{"formula": "CdSnO2", "sg": "P21/m", "case": "at 4 GPa", "xc": "PET-MAD-S 1.6+D3(BJ) (machine-learned potential)", "volume [Å3/atom]": 15.6}
{"formula": "AlB5N6", "sg": "P-6m2, #187", "xc": "PBE+D3(BJ)", "volume [Å3/atom]": 10.2}
{"formula": "niobium(V) oxide", "sg": "I4/mmm, #139", "xc": "DFT-PBE", "volume [Å3/atom]": 19.2, "experimental value": "Nb2O5 (C2/c): volume = 11.91 Å³/atom (diffraction)"}
{"formula": "3R-WS2", "sg": "R3m", "case": "-3.6% biaxial strain in the (0001) plane", "xc": "vdW-DF-C09", "volume [Å3/atom]": 16.5, "experimental value": "unstrained WS2 (R3m): volume = 17.74 Å³/atom (diffraction)"}
{"formula": "ordered Ba0.5Sr0.5ZrO3", "sg": "P4/mmm, #123", "xc": "TPSS", "volume [Å3/atom]": 14.7}
{"formula": "GaBSb2", "sg": "P-4m2", "xc": "DFT-PBEsol", "volume [Å3/atom]": 22.9}
{"formula": "titanium orthosilicate", "sg": "Cmmm, #65", "case": "+1.5% uniaxial strain parallel to [001]", "xc": "revPBE", "volume [Å3/atom]": 9.6}
{"formula": "ordered Sb2S1.5Te1.5", "sg": "C2/m, #12", "case": "under biaxial strain of +1% in the (001) plane", "xc": "DFT (LDA)", "volume [Å3/atom]": 28.5}
{"formula": "wurtzite InP", "sg": "P63mc", "xc": "MACE-MPA-0 (machine-learned potential)", "volume [Å3/atom]": 26.7, "experimental value": "InP (F-43m): volume = 25.27 Å³/atom (diffraction)"}
{"formula": "W2Mo3", "sg": "C2/m", "case": "-0.75% uniaxial strain along [100]", "xc": "SevenNet-0 (machine-learned potential)", "volume [Å3/atom]": 16.1}
{"formula": "cubic Rb2KFeF6", "xc": "DFT-PBEsol", "volume [Å3/atom]": 17.4, "experimental value": "volume = 17.44 Å³/atom (293 K, diffraction)"}
{"formula": "HfZrNbN3", "sg": "Imm2, #44", "case": "under biaxial strain of +1.6% in the (001) plane", "xc": "PET-OMAD-S (machine-learned potential)", "volume [Å3/atom]": 11.4}
{"formula": "ordered Zr0.5Ti0.5N", "sg": "C2/m, #12", "xc": "DFT-PBE", "volume [Å3/atom]": 11.0}
{"formula": "W2TaReS8", "sg": "P-6m2, #187", "case": "-2% uniaxial strain parallel to [11-20]", "xc": "PBE+D3(BJ)", "volume [Å3/atom]": 17.5}
{"formula": "PbCdS2", "sg": "P4/mmm", "xc": "DFT-PBEsol", "volume [Å3/atom]": 22.7}
{"formula": "CoTi2P2Cl2", "sg": "Cm, #8", "xc": "PET-OMat-S (machine-learned potential)", "volume [Å3/atom]": 18.7}
{"formula": "Li6TeO6", "sg": "R-3", "case": "+1.2% biaxial strain in the (0001) plane", "xc": "DFT-PBE", "volume [Å3/atom]": 10.3, "experimental value": "unstrained Li6TeO6 (R-3): volume = 9.69 Å³/atom (diffraction)"}
{"formula": "PbSi3C2Ge2", "sg": "Cmm2, #35", "case": "-3% uniaxial strain parallel to [001]", "xc": "DFT-PBE", "volume [Å3/atom]": 17.1}
{"formula": "SnSi2Ge3", "sg": "Imm2", "case": "-2% uniaxial strain along [010]", "xc": "DFT-PBEsol", "volume [Å3/atom]": 23.2}
{"formula": "LaSi2TaO8", "sg": "I-4m2", "case": "at 2.5 GPa", "xc": "DFT-r2SCAN", "volume [Å3/atom]": 11.7}
{"formula": "xenotime-type scandium phosphate", "case": "under biaxial strain of +0.5% in the (001) plane", "xc": "PET-OMat-S (machine-learned potential)", "volume [Å3/atom]": 10.9, "experimental value": "unstrained ScPO4 (I41/amd): volume = 10.43 Å³/atom (diffraction)"}
{"formula": "LaHg2", "sg": "P6/mmm, #191", "xc": "SevenNet-0 (machine-learned potential)", "volume [Å3/atom]": 27.1, "experimental value": "volume = 25.83 Å³/atom (diffraction)"}
{"formula": "In3AlN2Sb2", "sg": "Cmm2", "case": "at 2 GPa", "xc": "DFT-PBE", "volume [Å3/atom]": 22.1}
{"formula": "PbSnBr4", "sg": "R-3m, #166", "xc": "DFT (LDA)", "volume [Å3/atom]": 31.8}